{"formula": "orthorhombic CaYbZn4", "sg": "Imm2, #44", "xc": "r2SCAN", "volume per atom [A^3/atom]": 20.1}
{"formula": "Ca2Mg3Cu2Ga", "sg": "Cm", "xc": "r2SCAN", "volume per atom [A^3/atom]": 21.9}
{"formula": "orthorhombic Ba3Sb4", "sg": "Fdd2, #43", "xc": "r2SCAN+rVV10", "volume per atom [A^3/atom]": 39.5}
{"formula": "Sr2ErReO6", "sg": "Fm-3m", "xc": "r2SCAN", "volume per atom [A^3/atom]": 13.9}
{"formula": "hexagonal Ta2PtAl3", "sg": "P63/mmc, #194", "xc": "r2SCAN", "volume per atom [A^3/atom]": 15.4}
{"formula": "cubic NiSnSe", "sg": "P213, #198", "xc": "r2SCAN", "volume per atom [A^3/atom]": 18.6}
{"formula": "trigonal Rb3Ho(PO4)2", "sg": "P-3m1, #164", "xc": "r2SCAN", "volume per atom [A^3/atom]": 16.1}
{"formula": "monoclinic La6BiSb3As2", "sg": "C2/m, #12", "xc": "r2SCAN+rVV10", "volume per atom [A^3/atom]": 33.2}
{"formula": "orthorhombic MgHf6Zr", "sg": "Amm2, #38", "xc": "r2SCAN", "volume per atom [A^3/atom]": 22.3}
{"formula": "MgNi4Sb", "sg": "F-43m", "xc": "r2SCAN", "volume per atom [A^3/atom]": 13.1}
{"formula": "tetragonal Y5Fe2Au", "sg": "I4/mcm, #140", "xc": "r2SCAN", "volume per atom [A^3/atom]": 24.8}
{"formula": "tetragonal Fe2Pd9Cu", "sg": "P4/mmm, #123", "xc": "r2SCAN", "volume per atom [A^3/atom]": 14.3}
{"formula": "UWB4", "sg": "Cmmm", "xc": "r2SCAN", "volume per atom [A^3/atom]": 10.6}
{"formula": "monoclinic NiAl2O4", "sg": "Cm, #8", "xc": "r2SCAN+U", "volume per atom [A^3/atom]": 9.3}
{"formula": "rhombohedral Tl6SnCl8", "sg": "R-3, #148", "xc": "r2SCAN+rVV10", "volume per atom [A^3/atom]": 31.0}
{"formula": "triple perovskite NaBa3Os2O9", "xc": "r2SCAN", "volume per atom [A^3/atom]": 14.3, "experiment": "volume = 14.35 Å³/atom (293 K, diffraction)"}